Simulation summary

Crystal  Symmetry  Case  Method  Volume [Å³/atom]  experimental value
FeHfTe  P-3m1  spin-unpolarized  r2SCAN+rVV10  21.4  -
K2Sn(OH)6 (potassium hexahydroxostannate(IV))  R-3  -  PBE  11.1  volume 10.55 Å³/atom (diffraction)
LaPb2Rh3  P6/mmm  -  r²SCAN  21.2  -
K6Te5  R3m  -  PBE  44.8  -
Pa5Bi3  P63/mcm  -  r2SCAN+rVV10  27.9  -
La2NTeF  Cmme  -  r2SCANh  23.3  -
C7H12N2Cl2  Cmcm  -  r2SCAN+D4  10.5  -
SbCl5·H2O  P1  -  optB86b-vdW  22.2  -
SrBeF4 (strontium tetrafluoroberyllate)  I41/a  -  PBE  12.8  -
YbHfTa2Ge2  P4mm  -  r²SCAN  19.5  -
Pb2HfMoO6  P-1  -  r2SCAN+U  13.5  -
Cs2GeI2Br4  Cmmm  -  HSEsol  36.5  -
K2MoCl6 (potassium hexachloromolybdate(IV))  P4/mnc  -  r2SCAN+U+rVV10  25.9  K2MoCl6 (Fm-3m): volume 26.55 Å³/atom (diffraction)
Ca4O5Pb  P21/m  spin-unpolarized  r2SCAN+rVV10  14.4  -
B2Li2Mn3O7  Cc  -  r²SCAN  10.4  -
InNSe2Th  P21/m  -  r²SCAN  23.1  -